DFT results

DFT (r2SCAN) predicts that CdHg3Te4 in P-43m has a κl,avg (300 K) of 0.878 W m-1 K-1 and a mean κ_lat of the monoisotopic crystal at room temperature of 0.879 W m-1 K-1.
DFT (PBEsol) predicts that Ga3BN4 in P-43m, No. 215 has a κl,avg (300 K) of 81.09 W m-1 K-1 and a mean κ_lat of the monoisotopic crystal at room temperature of 90.82 W m-1 K-1.
PET-OMAD-S (machine-learned potential) predicts that AlB4N5 in I-4 (at 4 GPa) has a κl,avg (300 K) of 172.3 W m-1 K-1, a κL perpendicular to c at room temperature of 173.9 W m-1 K-1, a lattice thermal conductivity parallel to c (300 K) of 169.3 W m-1 K-1 and a mean κ_lat of the monoisotopic crystal at room temperature of 184.5 W m-1 K-1.
DFT (r2SCAN) gives InGa2Al3P6 in P-4m2 (at 1.5 GPa) a κl,avg (300 K) of 34.20 W m-1 K-1, a κL perpendicular to c at room temperature of 40.40 W m-1 K-1, a lattice thermal conductivity parallel to c (300 K) of 21.81 W m-1 K-1 and a mean κ_lat of the monoisotopic crystal at room temperature of 34.74 W m-1 K-1.
PET-MAD-S 1.6 (machine-learned potential) predicts that ordered In0.5Ga0.5P0.5Sb0.5 in P3m1, No. 156 has a κl,avg (300 K) of 8.438 W m-1 K-1, a κL perpendicular to c at room temperature of 8.231 W m-1 K-1, a lattice thermal conductivity parallel to c (300 K) of 8.851 W m-1 K-1 and a mean κ_lat of the monoisotopic crystal at room temperature of 8.494 W m-1 K-1.
PET-MAD-S 1.6+D3(BJ) (machine-learned potential) predicts that SnZrBa2O6 in Fm-3m, No. 225 (at 4 GPa) has a κl,avg (300 K) of 11.37 W m-1 K-1 and a mean κ_lat of the monoisotopic crystal at room temperature of 11.54 W m-1 K-1.
PET-MAD-S 1.6 (machine-learned potential) gives ordered InAs0.5Sb0.5 in Pmn2_1, No. 31 a κl,avg (300 K) of 10.79 W m-1 K-1 and a mean κ_lat of the monoisotopic crystal at room temperature of 10.82 W m-1 K-1.
DFT (PBEsol) predicts that NbYO4 in I4_1/amd, No. 141 has a κl,avg (300 K) of 3.207 W m-1 K-1, a κL perpendicular to c at room temperature of 3.079 W m-1 K-1, a lattice thermal conductivity parallel to c (300 K) of 3.463 W m-1 K-1 and a mean κ_lat of the monoisotopic crystal at room temperature of 3.208 W m-1 K-1.
PET-OMAD-S+D3(BJ) (machine-learned potential) gives ordered Mg0.5Zn0.5SiN2 in I-4, No. 82 a κl,avg (300 K) of 38.62 W m-1 K-1, a κL perpendicular to c at room temperature of 39.69 W m-1 K-1, a lattice thermal conductivity parallel to c (300 K) of 36.49 W m-1 K-1 and a mean κ_lat of the monoisotopic crystal at room temperature of 41.29 W m-1 K-1.
PET-OMat-S+D3(BJ) (machine-learned potential) gives ordered Ge0.5Si0.5O2 in Cmmm, No. 65 (+4.5% shear strain between [001] and [100]) a κl,avg (300 K) of 46.11 W m-1 K-1 and a mean κ_lat of the monoisotopic crystal at room temperature of 48.20 W m-1 K-1.
PET-OMat-S (machine-learned potential) gives ordered In0.25Al0.75P0.75As0.25 in Amm2, No. 38 (at 2 GPa) a κl,avg (300 K) of 22.69 W m-1 K-1 and a mean κ_lat of the monoisotopic crystal at room temperature of 22.72 W m-1 K-1.
DFT (r2SCAN) gives ordered Cd0.5Hg0.5S in R3m, No. 160 (remark: doubtful) a κl,avg (300 K) of 1.692 W m-1 K-1, a lattice thermal conductivity parallel to c (300 K) of 1.347 W m-1 K-1 and a mean κ_lat of the monoisotopic crystal at room temperature of 1.709 W m-1 K-1.
PET-OMAD-S (machine-learned potential) predicts that ordered MgSe0.5S0.5 in P3m1, No. 156 (3 + 3 superlattice) has a κl,avg (300 K) of 7.801 W m-1 K-1, a κL perpendicular to c at room temperature of 9.688 W m-1 K-1, a lattice thermal conductivity parallel to c (300 K) of 4.027 W m-1 K-1 and a mean κ_lat of the monoisotopic crystal at room temperature of 8.105 W m-1 K-1.
Measurements on GaN (phase not stated) find a thermal conductivity of 2.1 W/(cm K), or 210 W/(m K) (298 K, high-quality single crystal). DFT (PBEsol) predicts that zinc-blende GaN in F-43m has a κl,avg (300 K) of 202.1 W m-1 K-1 and a mean κ_lat of the monoisotopic crystal at room temperature of 280.1 W m-1 K-1.
PET-OMAD-S+D3(BJ) (machine-learned potential) predicts that MgBaSbF in P4/nmm, No. 129 has a κl,avg (300 K) of 3.734 W m-1 K-1, a κL perpendicular to c at room temperature of 4.264 W m-1 K-1, a lattice thermal conductivity parallel to c (300 K) of 2.675 W m-1 K-1 and a mean κ_lat of the monoisotopic crystal at room temperature of 3.822 W m-1 K-1.
PET-OMAD-S (machine-learned potential) predicts that TiSi3C4 in P3m1, No. 156 (+1.6% uniaxial strain along [0001]) has a κl,avg (300 K) of 132.6 W m-1 K-1, a κL perpendicular to c at room temperature of 169.9 W m-1 K-1, a lattice thermal conductivity parallel to c (300 K) of 57.97 W m-1 K-1 and a mean κ_lat of the monoisotopic crystal at room temperature of 148.6 W m-1 K-1.
PET-MAD-S 1.6 (machine-learned potential) predicts that AlInScN3 in P3m1, No. 156 (-2.25% uniaxial strain along [1-100]) has a κl,avg (300 K) of 9.812 W m-1 K-1, a κL perpendicular to c at room temperature of 9.879 W m-1 K-1, a lattice thermal conductivity parallel to c (300 K) of 9.680 W m-1 K-1 and a mean κ_lat of the monoisotopic crystal at room temperature of 9.820 W m-1 K-1.
PET-OMat-S (machine-learned potential) gives ordered LiMg0.5Zn0.5As in P-4m2, No. 115 (2 + 2 superlattice) a κl,avg (300 K) of 3.966 W m-1 K-1, a κL perpendicular to c at room temperature of 4.521 W m-1 K-1, a lattice thermal conductivity parallel to c (300 K) of 2.854 W m-1 K-1 and a mean κ_lat of the monoisotopic crystal at room temperature of 4.049 W m-1 K-1.
When CdSe (P63mc) is measured, the thermal conductivity is 9 W/(m K) (300 K, approximate). DFT (PBEsol) gives zinc-blende CdSe a κl,avg (300 K) of 9.143 W m-1 K-1 and a mean κ_lat of the monoisotopic crystal at room temperature of 9.467 W m-1 K-1.
In the lab, AlScMgO4 (R-3m) shows a thermal conductivity of 4.2 W/(m K) (295 K, laser flash). PET-MAD-S 1.6 (machine-learned potential) predicts that AlScMgO4 in Imma, No. 74 has a κl,avg (300 K) of 21.47 W m-1 K-1 and a mean κ_lat of the monoisotopic crystal at room temperature of 21.62 W m-1 K-1.
PET-OMat-S+D3(BJ) (machine-learned potential) gives NaYSe2 in P-3m1, No. 164 a κl,avg (300 K) of 3.920 W m-1 K-1, a κL perpendicular to c at room temperature of 5.041 W m-1 K-1, a lattice thermal conductivity parallel to c (300 K) of 1.676 W m-1 K-1 and a mean κ_lat of the monoisotopic crystal at room temperature of 3.981 W m-1 K-1.
DFT (PBEsol) gives Ti3GeO8 in C222 a κl,avg (300 K) of 11.42 W m-1 K-1 and a mean κ_lat of the monoisotopic crystal at room temperature of 11.49 W m-1 K-1.
As measured, unstrained ZrO2 (tetragonal, P42/nmc) has a thermal conductivity of 2.5 W/(m K) (ceramic, 293 K, Y2O3-stabilised (Y-TZP)). PET-MAD-S 1.6 (machine-learned potential) gives tetragonal ZrO2 (-1% biaxial strain in the (100) plane) a κl,avg (300 K) of 5.710 W m-1 K-1, a κL perpendicular to c at room temperature of 6.285 W m-1 K-1, a lattice thermal conductivity parallel to c (300 K) of 4.559 W m-1 K-1 and a mean κ_lat of the monoisotopic crystal at room temperature of 5.731 W m-1 K-1.
PET-OMAD-S (machine-learned potential) predicts that Al5P3As2 in Imm2 (at 2 GPa) has a κl,avg (300 K) of 33.91 W m-1 K-1 and a mean κ_lat of the monoisotopic crystal at room temperature of 33.91 W m-1 K-1.